Calculated properties

- cinnabar cadmium telluride in P3121, No. 152: DFT-LDA (remark: without LO-TO splitting) top zone-centre optical mode 183 1/cm; vs observed: CdTe (F-43m): highest zone-centre phonon = 141 cm⁻¹ (Raman scattering)
- zinc chloride in P-3m1, No. 164: DFT-LDA (remark: without LO-TO splitting) top zone-centre optical mode 264 1/cm
- HfV3O8 in Immm: MACE-MPA-0 (machine-learned potential) (remark: without LO-TO splitting) top zone-centre optical mode 747 1/cm
- K2MgSnF6 in C2/m: PET-OMat-S+D3(BJ) (machine-learned potential) (remark: without LO-TO splitting) top zone-centre optical mode 453 1/cm
- AlIn2AsSb2 in P3m1, No. 156, +3% biaxial strain in the (0001) plane, other dimensions held: PET-OMat-S (machine-learned potential) (remark: without LO-TO splitting) top zone-centre optical mode 286 1/cm
- VBiSi2S2 in P4mm, No. 99: SevenNet-l3i5 (machine-learned potential) (remark: without LO-TO splitting) top zone-centre optical mode 326 1/cm
- Nb2Hf3S10 in I4/mmm, No. 139: MACE-MPA-0 (machine-learned potential) (remark: without LO-TO splitting) top zone-centre optical mode 274 1/cm
- xenotime-type scandium phosphate, +0.5% biaxial strain in the (001) plane: DFT (PBEsol) (remark: without LO-TO splitting) top zone-centre optical mode 1051 1/cm